Calculated properties

- BiSbSe3 (space group Cc, #9), +1% biaxial strain in the (100) plane: WC (remark: doubtful: the gap is so narrow that the bands may be inverted) CBM effective mass 0.45 mₑ
- InB5N6 (space group Cm): PET-MAD-S 1.6 (machine-learned potential) (remark: without LO-TO splitting) maximum zone-center phonon frequency (no LO-TO splitting) 1276 cm-1
- cubic ZrO2 (space group Fm-3m, #225): GGA-PBE cell volume per atom 11.1 Å³/atom; vs lab value: volume 11.34 Å³/atom (diffraction)
- GeSiO4 (space group Cmmm), -0.5% biaxial strain in the (100) plane: GGA-PBE (remark: without LO-TO splitting) maximum zone-center phonon frequency (no LO-TO splitting) 856 cm-1
- InYO3 (space group P3m1), on the lattice of LaYO3: GGA-PBEsol (remark: doubtful) total (electronic + ionic) dielectric constant 112.4; vs lab value: unstrained InYO3 (P63cm): static permittivity 10 (295 K, impedance spectroscopy)
- tetragonal InTlTe2 (space group I4/mcm, #140): r²SCAN heat of formation -0.49 eV/atom
- CdPbSTe (space group P4/mmm, #123), at 1 GPa: GGA-PBEsol cell volume per atom 26.3 Å³/atom
- ordered InP0.125As0.875 (space group R3, #146), -0.75% uniaxial strain along [1-100]: GGA-PBE mean transverse normal strain 0.217 %
- Sn6Mn6Hf (space group P6/mmm, #191): GGA-PBE heat of formation -0.05 eV/atom
- Ag2Co2MnMg (space group P21/m, #11), -0.75% uniaxial strain along [001]: GGA-PBEsol density of states N(E) averaged over approximately EF ± 0.4 eV 0.955 states/eV per atom, spin polarization near EF -16.78 %, max. atomic spin moment ms 2.696 μB, E(ε) − E(0) 0.155 meV/atom, uniaxial stress (tension positive) -0.450 GPa
- Al3CuAg (space group Cm, #8): RPBE+D3 computed E_gap 0.00 eV
- InAs (space group P63/mmc, #194), at 4 GPa: GGA-PBE computed E_gap 0.00 eV; vs lab value: InAs (sphalerite, F-43m) at ambient pressure: band gap 0.36 eV (at Γ)